* Hf2VMn3 in P63/mmc: r²SCAN+rVV10 maximum on-site magnetic moment 2.48 μ_B, magnetization 0.45 T, absolute spin polarisation at the Fermi level 8 %
* gallium molybdenum oxide GaMo2O6 in P42/mnm: DFT-r2SCAN maximum on-site magnetic moment 0.18 μ_B, magnetization 0.00 T, absolute spin polarisation at the Fermi level 0.00 %, ferromagnetic stabilization energy relative to the lowest competing magnetic order -10 meV per magnetic atom
* AlMn2O2F3 in P-1: r²SCAN+U maximum on-site magnetic moment 4.26 μ_B, magnetization 0.00 T, ferromagnetic stabilization energy relative to the lowest competing magnetic order -17 meV per magnetic atom
* Mn2VGa intermetallic in Fm-3m: DFT-PBEsol maximum on-site magnetic moment 1.28 μ_B, magnetization 0.48 T, absolute spin polarisation at the Fermi level 90 %; vs expt.: ordered moment = 1.28 μB (for Mn, with roughly 8% anti-site disorder, at 6 K, by neutron diffraction), net moment = 0.47 μB/atom (at 5 K, on a polycrystal)